Formula & Space group & System & Method & Remark & Result & measured \\
\hline
BaLa$_2$ZnO$_5$ & I4/mcm, #140 & - & DFT (PBEsol) & - & volume 15.0 Å³/atom & volume = 15.38 Å³/atom (diffraction) \\
MgSc$_2$SnN$_4$ & I$\bar{4}$2m, #121 & - & PET-OMat-S+D3(BJ) (machine-learned potential) & - & energy of formation -1.11 eV/atom & - \\
GaMoO$_4$F & P4/nmm, #129 & - & r²SCAN+D3(BJ)-ATM & - & volume 13.0 Å³/atom & - \\
LiC$_2$S$_2$ & C2/m, #12 & - & DFT (PBEsol) & - & lowest optical phonon at the zone centre (negative if imaginary) 45.49 cm⁻¹ & - \\
La$_4$Pb$_3$GeO$_4$ & I4mm, #107 & using the La$_4$SnPb$_3$O$_4$ cell parameters & DFT (PBEsol) & - & lowest optical phonon at the zone centre (negative if imaginary) 29.22 cm⁻¹ & - \\
Zn$_6$S$_3$SeTe$_2$ & P3m1, #156 & - & r2SCAN meta-GGA & - & lattice constant a 4.019 Å; lattice constant c 19.70 Å; density 4.956 g/cm³; mean distance to the nearest neighbour 2.417 Å & - \\
VFeSb & P63/mmc & +1.5% uniaxial strain along [1-100] & HSE06 hybrid DFT & - & theoretical band gap 0.00 eV & - \\
Ca2BeN2 & I4/mmm & - & HSE06 hybrid DFT & - & theoretical band gap 2.02 eV & - \\
Ga$_2$NAs & P$\bar{4}$m2, #115 & - & SCAN0 & - & theoretical band gap 1.41 eV & - \\
RbCsAg3AuP2 & Cm & - & DFT (PBEsol) & - & hole mass (harmonic mean over directions) 0.281 m_e; shear modulus (Hill average) 5.07 GPa; Young's modulus (Hill average) 14.45 GPa; highest zone-centre vibration of the computed cell 427.3 cm⁻¹; energy of mixing from RbCsAu4P2 and RbCsAg4P2 in the I-4m2 structure -2.810 meV/atom; Poisson's ratio (Hill average) 0.427 & - \\
SiC & Imm2 & at 5 GPa & PET-MAD-S 1.6 (machine-learned potential) & without LO-TO splitting & top optical phonon 920 cm-1 & SiC (3-layer polytype, F-43m) at ambient pressure: highest zone-centre phonon = 795 cm⁻¹ (Raman) \\
Ba2SrZn3O6 & C2 & - & AM05 & - & energy of mixing from BaZnO2 and SrZnO2 in the P3121 structure 1.523 meV/atom & - \\